DFT results

olivine-type BeAl2O4
functional: revTPSS
bulk modulus B: 222 GPa
measured: bulk modulus 240 GPa (single crystal, aggregate average of measured single-crystal elastic constants)